Formula  Symmetry  Case  Theory  Remark  Result  lab value
Heusler TiCo2Sn  Fm-3m  -  DFT (PBEsol)  -  mean Fermi velocity 2.643 10⁵ m/s; largest spin moment on one atom 0.971 μB  ordered moment = 1.03 μB (for Co, Moment per Co)
dhcp aluminium  #194  -  r2SCAN meta-GGA  doubtful  mean Fermi velocity 13.57 10⁵ m/s  -
IrCu2  #164  biaxial ε∥ = -1.5%, (0001) plane  DFT (PBE)  doubtful  mean Fermi velocity 4.640 10⁵ m/s  -
nickel(II) selenide (NiSe)  #131  uniaxially strained by -1.5% along [001]  DFT-LDA  -  mean Fermi velocity 2.048 10⁵ m/s  -
TaAgCo2  #123  -  DFT (PBE)  -  mean Fermi velocity 3.902 10⁵ m/s  -
Sn2CGe  #160  -  revPBE  doubtful  mean Fermi velocity 4.497 10⁵ m/s  -
ZrTiN2  P-6m2  -  r2SCAN meta-GGA  doubtful  mean Fermi velocity 4.148 10⁵ m/s  -
LaVZn2  P4/mmm  on the lattice of LaMnZn2  DFT (PBEsol)  -  mean Fermi velocity 2.314 10⁵ m/s; spin polarisation near the Fermi level 27.06 %; largest spin moment on one atom 1.314 μB  -
LiRuCd2  Fm-3m  -  r2SCAN meta-GGA  -  mean Fermi velocity 4.616 10⁵ m/s  -
Cu3Au-type PtCu3  -  -  DFT (PBEsol)  doubtful  mean Fermi velocity 5.909 10⁵ m/s  -
RhAl3  #123  -  DFT (PBEsol)  doubtful  mean Fermi velocity 7.216 10⁵ m/s  -
body-centered cubic elemental silver  -  -  r2SCAN meta-GGA  -  mean Fermi velocity 14.29 10⁵ m/s; elastic constant C11 94.21 GPa; elastic constant C12 101.8 GPa; elastic constant C44 58.49 GPa  -